Simulation summary

| Compound | Space group | Functional | Remark | Formation enthalpy [eV/atom] | measured |
|---|---|---|---|---|---|
| HfTaNb2C4 | R3m, No. 160 | PBEsol | - | -0.76 | - |
| Sc4Pd2Al | R-3m, No. 166 | PET-OMat-S (machine-learned potential) | - | -0.58 | - |
| Hf5TaFe4 | P4/mmm, No. 123 | HSE06 | doubtful: it includes the strain energy of another functional's geometry | 0.13 | - |
| ZrIrAs | Imm2, No. 44 | OFR2 | doubtful: it includes the strain energy of another functional's geometry | -0.94 | - |
| NbSnTeS2Se | Cm, No. 8 | LDA | doubtful: it includes the strain energy of another functional's geometry | -0.54 | - |
| Zr4CoPt | I422 | SOGGA | doubtful: it includes the strain energy of another functional's geometry | -0.50 | - |
| CGe3 | Pmmn, No. 59 | WC | doubtful: it includes the strain energy of another functional's geometry | 0.42 | - |
| Hf3MoS4Te2Se2 | Cm | MS1 | doubtful: it includes the strain energy of another functional's geometry | -1.02 | - |
| AlCl3 | R-3, No. 148 | LAK | doubtful: it includes the strain energy of another functional's geometry | -1.81 | AlCl3 (monoclinic, D0_15 type, C2/m): formation enthalpy -705.5 kJ/mol (298 K) |
| ZrTe2 | C2/m, No. 12 | MACE-MPA-0 (machine-learned potential) | - | -0.85 | ZrTe2 (P-3m1): formation enthalpy -294.1 kJ/mol, or -1.016 eV/atom (powder, 298.15 K, fluorine combustion calorimetry) |
| La2ScInO6 | P21/c | MACE-MPA-0 (machine-learned potential) | - | -3.18 | - |
| Cu3Ag3O2 | P1, No. 1 | MACE-MPA-0 (machine-learned potential) | - | -0.15 | - |
| In2Al6As6BiSb | Cm, No. 8 | PET-MAD-S 1.6+D3(BJ) (machine-learned potential) | - | -0.36 | - |
| Ba2AuSi | R3m, No. 160 | r2SCAN | - | -0.59 | - |
| Pd5Au4Bi | P4/mmm, No. 123 | PBEsol | - | -0.11 | - |
| Mg2ZnCd2O5 | Cm, No. 8 | SevenNet-0 (machine-learned potential) | - | -1.75 | - |
| Mg4La2AuAg | Amm2, No. 38 | HSE06 | doubtful: it includes the strain energy of another functional's geometry | -0.40 | - |
| Sr2Pb4TeSe5 | C2/m | LDA | doubtful: it includes the strain energy of another functional's geometry | -1.00 | - |
| Ti2Pt12ZnGa | I4/mmm, No. 139 | MS-B86bl | doubtful: it includes the strain energy of another functional's geometry | -0.73 | - |
| Sr4Ca4Si3Ge | I4mm | r2SCAN | - | -0.54 | - |
| HfZrTaS6 | Cm | HSE06+D3(BJ) | doubtful: it includes the strain energy of another functional's geometry | -1.60 | - |
| Ba3RuN3 | P6_3/m, No. 176 | HSE06 | doubtful: it includes the strain energy of another functional's geometry | -0.42 | - |
| NbSnS3Se | Ima2, No. 46 | PET-OMat-S (machine-learned potential) | - | -0.62 | - |
| LaYRu2Si2 | P4mm, No. 99 | r2SCAN | - | -0.86 | - |
| Ag2AuVS4 | I-42m, No. 121 | PBEsol | - | -0.32 | - |
| MoReS4 | Cm, No. 8 | vdW-DF-C09 | doubtful: it includes the strain energy of another functional's geometry | -0.84 | - |
| Zr3GeSi | Cmmm, No. 65 | TPSS | doubtful: it includes the strain energy of another functional's geometry | -0.93 | - |
| Sc8FeCu2 | C2/m, No. 12 | HSE06 | doubtful: it includes the strain energy of another functional's geometry | -0.10 | - |
| Ba6Ni5O15 | R32 | HSE06 | doubtful: it includes the strain energy of another functional's geometry | -1.89 | - |
| MgLi2SiSTe3 | Cm, No. 8 | PET-OMAD-S+D3(BJ) (machine-learned potential) | - | -0.72 | - |
| CuInTeS | P1, No. 1 | vdW-DF2 | - | -0.41 | - |
| Ni5Pt3Pd6Al2 | C2, No. 5 | SevenNet-l3i5 (machine-learned potential) | - | -0.29 | - |